First-principles data

* Bi2P2S3 (R-3m): RPBE (remark: without LO-TO splitting) highest optical phonon frequency at Γ 409 cm⁻¹
* MgLa2TiO6 (P21/c), -0.8% uniaxial strain along [100]: LDA calculated smallest direct gap 3.336 eV
* GaScMgO4 (R3m), uniaxial strain ε = -0.5% along [0001]: PBEsol atomic volume 11.2 A^3/atom
* Co2CuNi (Cmmm): PBEsol formation energy per atom 0.11 eV per atom
* Cd2Sb2Te5 (P-3m1), uniaxial strain ε = +0.75% along [11-20]: LDA calculated band gap Eg 0.00 eV
* Ti2ScKO6 (Amm2): PBEsol (remark: doubtful) electron effective mass m* 1.82 mₑ
* Sn2NiAg5 (Pm), +2.4% isotropic strain within the (100) plane: PBEsol cell parameter a 5.681 angstrom, cell length b 4.753 angstrom, unit-cell parameter c 10.39 angstrom, density 9.896 g/cc, average nearest-neighbor distance 2.782 angstrom, minimum distance from Ni to its nearest neighbors 2.676 angstrom
* body-centered tetragonal ZnO: PBE atomic volume 12.9 A^3/atom; vs expt.: ZnO (P63mc): volume 11.80 Å³/atom (diffraction)
* Zn5Mg3O8 (Pm), [001], [010] shear strain component = +0.75%: PBEsol+D3 energy difference ΔE with respect to the unstrained lattice 0.075 meV atom⁻¹, shear stress 0.271 GPa
* ZnTe (P6422): PET-MAD-S 1.6 (machine-learned potential) lowest Γ-point phonon frequency excluding acoustic modes (imaginary reported as negative) 54.16 cm⁻¹
* Nb2TaSrO6 (Amm2): SevenNet-l3i5 (machine-learned potential) lowest Γ-point phonon frequency excluding acoustic modes (imaginary reported as negative) -48.76 cm⁻¹
* Al3GaS6 (R3), +0.8% isotropic strain within the (0001) plane: PET-OMat-S (machine-learned potential) energy difference ΔE with respect to the unstrained lattice 1.343 meV atom⁻¹, average in-plane stress (tensile positive) 1.502 GPa
* Nb2CN (Pmmn), uniaxial strain ε = +1% along [001]: PW91 average DOS within approximately ±0.2 eV of the Fermi level 0.419 states/eV per atom
* YAlN2 (P-6m2): LDA lowest Γ-point phonon frequency excluding acoustic modes (imaginary reported as negative) -362.2 cm⁻¹
* Ni2CoFe4 (R-3m): WC average DOS within approximately ±0.2 eV of the Fermi level 1.167 states/eV per atom, spin polarization ratio near the Fermi energy -72.37 %, largest atomic spin magnetic moment 2.753 μB
* NbHfNO3 (P21): PBEsol atomic volume 11.0 A^3/atom
* zinc-blende GaSb (F-43m): PBE+D3(BJ) bulk modulus B0 50 GPa; vs expt.: bulk modulus 57 GPa
* PbMg (P63/mmc): EAM (force field) atomic volume 29.8 A^3/atom
* half-Heusler PtYSb: PW91 (remark: without LO-TO splitting) highest optical phonon frequency at Γ 174 cm⁻¹
* ZrTiCr2Fe2 (Amm2), -3% biaxial strain in the (010) plane: PBE net magnetization 0.24 μB per atom
* In2KCl3 (Immm): r2SCAN electron effective mass m* 0.53 mₑ
* SnSi2Ge3 (P3m1), 1 GPa: PBEsol atomic volume 23.2 A^3/atom
* Zn2HgSeTe2 (P3m1), 2 GPa: B3LYP calculated band gap Eg 0.90 eV
* Al2GaIn3Sb6 (P-4m2), +2% isotropic strain within the (001) plane: r2SCAN lowest Γ-point phonon frequency excluding acoustic modes (imaginary reported as negative) 32.08 cm⁻¹
* Ta2Zr (I4/mmm): PBEsol atomic volume 19.2 A^3/atom
* Zn3Mg2O5 (R3m), uniaxial strain ε = -1% along [0001]: PBEsol+D3 calculated band gap Eg 1.49 eV; vs expt.: Zn0.6Mg0.4O (alloy, wurtzite, P63mc): optical gap 4.35 eV (film, 298 K, direct-gap plot, excitonic edge, barrier layer, optical transmittance)
* WVZrC2 (R3m), -1.2% isotropic strain within the (0001) plane: PBEsol average DOS within approximately ±0.2 eV of the Fermi level 0.363 states/eV per atom, energy difference ΔE with respect to the unstrained lattice 4.650 meV atom⁻¹, average in-plane stress (tensile positive) -5.080 GPa
* NbF5 (I4/m): PET-MAD-S 1.6 (machine-learned potential) (remark: doubtful: it includes the strain energy of another functional's geometry) formation energy per atom -3.27 eV per atom; vs expt.: NbF5 (C2/m): formation enthalpy -1814 kJ/mol (at 298 K, by fluorine combustion calorimetry)
* ZrAu4S4 (I-42m): PBEsol atomic volume 22.1 A^3/atom
* Al2PAs (R3m): PBE stiffness matrix element C13 37.32 GPa, stiffness matrix element C33 149.4 GPa, stiffness matrix element C44 38.27 GPa, isotropic Poisson ratio (VRH) 0.257, empirical Vickers hardness estimate 6.542 GPa, longitudinal sound velocity vl (polycrystalline) 6.648 km s⁻¹
* InSc4N5 (R-3m), +3% isotropic strain within the (0001) plane: PET-MAD-S 1.6 (machine-learned potential) atomic volume 12.1 A^3/atom
* GaInSTe (Pmn21): RPBE calculated smallest direct gap 1.115 eV